DFT results

Crystal, Symmetry, System, Functional, Remark, Result, experimental value
Al4Sb3P, P-43m, uniaxial strain ∥ [111]: +3%, DFT (PBEsol), -, effective mass of electrons 0.20 m_e, -
iridium molybdenum silicide Ir6MoSi6, P6/mmm, -, DFT (PBE), -, average volume per atom 14.8 Å³ per atom, -
CSi3, P3m1, -, PET-MAD-S 1.6 (machine-learned potential), -, modulus of rigidity (Hill average) 71.04 GPa; VRH Young's modulus 176.5 GPa; elastic stiffness c11 173.4 GPa; elastic stiffness c12 50.39 GPa; elastic stiffness c13 75.53 GPa; elastic stiffness c33 337.1 GPa, -
iron nickel oxide Fe2Ni2O, Cmmm, "+1.5% [001] uniaxial strain, lateral dimensions fixed", DFT (PBE), -, computed band gap 0.00 eV, -
Cd2SeTe, P-4m2, -, DFT (PBE), -, computed band gap 0.47 eV, -
lead zirconium oxide Pb3Zr2O7, I4/mmm, -, DFT (PBE), -, hole effective mass (harmonic mean over directions) 0.537 m_e, -
ZnCdSSe, P3m1, uniaxial strain ∥ [0001]: -2.4%, GW (G₀W₀@PBE), -, computed band gap 1.67 eV, "Cd0.5Zn0.5S0.5Se0.5 (wurtzite, P63mc): band gap 2.43 eV (film, 300 K, optical transmission)"
manganese cobalt phosphide MnCoP, Pnma, -, DFT (PBE), -, formation energy from the elements -0.65 eV per atom, -
lithium aluminum cobalt selenide LiAlCo4Se8, F-43m, -, revPBE, -, computed minimum direct energy gap 0.422 eV, -
magnesium manganese telluride MgMnTe2, Cm, uniaxial strain ∥ [001]: +0.75%, SevenNet-l3i5 (machine-learned potential), -, average volume per atom 33.6 Å³ per atom, -
zinc-blende mercury selenide, F-43m, -, B3PW91, -, computed band gap 0.00 eV, band gap 0.0 eV (zero-gap material)
osmium iron boride OsFe3B4, Pm, +2% biaxial strain parallel to (001), PET-OMat-S (machine-learned potential), -, average volume per atom 8.8 Å³ per atom, -
gallium tantalum selenide GaTaSe4, Cmmm, -, DFT (PBEsol), -, DOS within ~0.2 eV of EF 0.196 states/eV per atom, -
lutetium zirconium selenide Lu3ZrSe4, Pm-3m, constrained to the Lu3ZrS4 lattice, DFT (r2SCAN), doubtful, DOS within ~0.2 eV of EF 0.513 states/eV per atom, -
LaGe2TaO8, I-4m2, -, revPBE, doubtful, hole effective mass (harmonic mean over directions) 0.942 m_e, -
intermetallic NiPt, P-6m2, "+3.6% [0001] uniaxial strain, lateral dimensions fixed", DFT (r2SCAN), doubtful, total energy per atom referenced to zero strain 18.75 meV per atom, -
Sn4S5Se3, P3m1, +1% biaxial strain parallel to (0001), GLLB-SC, -, hole effective mass (harmonic mean over directions) 0.663 m_e, -
TaSTe, P-6m2, -, DFT (r2SCAN), doubtful: it includes the strain energy of another functional's geometry, formation energy from the elements -0.70 eV per atom, -
potassium sodium chloride K2Na3Cl5, I4/mmm, -, DFT (r2SCAN), without LO-TO splitting, highest-frequency Γ mode without LO–TO splitting 239 1/cm, -
Ti3CN2, Cmmm, -, GFN1-xTB (tight binding), -, average volume per atom 9.4 Å³ per atom, -
Li6PAs, P-6m2, +4.5% biaxial strain parallel to (10-10), DFT (PBE), -, computed band gap 0.62 eV, -
calcium manganese oxide CaMn2O4, C2/c, -, WC, doubtful: it includes the strain energy of another functional's geometry, formation energy from the elements -2.30 eV per atom, -
intermetallic LaY, R3m, -1.5% biaxial strain parallel to (0001), DFT (LDA), -, DOS within ~0.2 eV of EF 1.343 states/eV per atom; total energy per atom referenced to zero strain 3.787 meV per atom; average in-plane stress (tensile positive) -1.334 GPa, -
WZr3Ge3Si5, P2, -, DFT (r2SCAN), -, formation energy from the elements -0.37 eV per atom, -